First-principles data

monoclinic Na9N3Cl8 (No. 12) / r²SCAN / average volume per atom 20.8 Å3/atom
hexagonal Ta2CuPS2 (No. 186) / r²SCAN / average volume per atom 16.1 Å3/atom
LaAlSi (P-6m2) / r²SCAN / average volume per atom 23.1 Å3/atom
SrAl2 (Imma) / GGA-PBE / average volume per atom 25.2 Å3/atom
PbI2 (P-3m1) / HSE06+D3 / average volume per atom 40.2 Å3/atom; vs measured: volume = 41.79 Å³/atom (diffraction)
trigonal ZrScLiTe4 (No. 156) / r²SCAN+rVV10 / average volume per atom 27.6 Å3/atom
tetragonal SrSiP2 (No. 122) / r²SCAN / average volume per atom 23.0 Å3/atom
orthorhombic Ir2W (No. 63) / LDA / average volume per atom 14.2 Å3/atom
rhombohedral TaAgO3 (No. 167) / r²SCAN / average volume per atom 12.1 Å3/atom; vs measured: TaAgO3 (R3c): volume = 12.10 Å³/atom (diffraction)
tetragonal Hf3VGeBi (No. 129) / r²SCAN+rVV10 / average volume per atom 20.8 Å3/atom
LaTaO2F4 (I4/m) / r²SCAN+rVV10 / average volume per atom 14.2 Å3/atom
cubic Hg3Te2Cl2 (No. 199) / r²SCAN+rVV10 / average volume per atom 28.8 Å3/atom; vs measured: volume = 29.01 Å³/atom (diffraction)
rhombohedral YCsPo2 (No. 166) / r²SCAN+rVV10 / average volume per atom 41.4 Å3/atom
tetragonal UAsSe (No. 129) / r²SCAN / average volume per atom 23.1 Å3/atom; vs measured: volume = 22.11 Å³/atom (diffraction)
cubic ZrRb2F6 (No. 225) / r²SCAN / average volume per atom 19.0 Å3/atom; vs measured: ZrRb2F6 (P-3m1): volume = 17.60 Å³/atom (diffraction)
ScTaC2 (R-3m) / r²SCAN / average volume per atom 11.7 Å3/atom
fluorite-type LuH2 (Fm-3m) / r²SCAN / average volume per atom 10.4 Å3/atom; vs measured: volume = 10.62 Å³/atom (diffraction)
tetragonal ZrCeSb (No. 139) / r²SCAN+rVV10 / average volume per atom 27.2 Å3/atom
tetragonal TaO5As (No. 85) / r²SCAN / average volume per atom 12.4 Å3/atom
trigonal La2GeI2 (No. 156) / r²SCAN+rVV10 / average volume per atom 37.4 Å3/atom; vs measured: La2GeI2 (P-3m1): volume = 37.29 Å³/atom (diffraction)
orthorhombic Cs4Mo3O12H2 (No. 43) / r²SCAN / average volume per atom 21.4 Å3/atom
rhombohedral ScTlSe2 (No. 166) / r²SCAN+rVV10 / average volume per atom 25.6 Å3/atom
monoclinic ordered HfNI0.5Cl0.5 (No. 11) / r²SCAN+D4 / average volume per atom 19.6 Å3/atom
cubic TcNb (No. 221) / GGA-PBE / average volume per atom 16.2 Å3/atom